Calculated properties

rev-vdW-DF2 predicts that romarchite (SnO) has a density of states within about 0.4 eV of the Fermi level of 0.031 states/eV per atom.

HSEsol gives GaAlO3(100) surface (space group Pmn21) (6.1-Å-thick slab) (remark: doubtful: the cells may differ in a second way, such as a distortion that only some of them made, so their differences needn't come from the stated change) an ionization potential of 8.2 eV.

DFT (PBE) gives hexagonal close-packed Zn a volume of 15 Å³/atom. Experiment gives it a volume of 15.21 Å³/atom (diffraction).

PET-OMAD-S (machine-learned potential) gives a free-standing 2D crystal of WMoTe3Se a formation energy of -0.3 eV/atom.

HSE06 hybrid DFT gives a free-standing 2D crystal of SbVC2 (space group R3m) (layer count 2) (remark: doubtful: the step to a band edge, which was taken from another method's bands, may not hold here) a computed band gap of 0.6 eV.

DFT-LDA gives CuIn4 (space group Ccce) (remark: doubtful) a density of states within about 0.2 eV of the Fermi level of 0.355 states/eV per atom.

DFT-LDA predicts that In2AlAs2Sb(100) surface (space group Imm2) (8.7-Å-thick slab) has an ionization potential of 5.0 eV.

DFT (PBEsol) predicts that MgGeTi2O6 (space group R3) (remark: doubtful: the cell and its end members may not have kept one structure) has an energy of mixing from MgTiO3 and GeTiO3 in the R-3 structure of 68.28 meV/atom.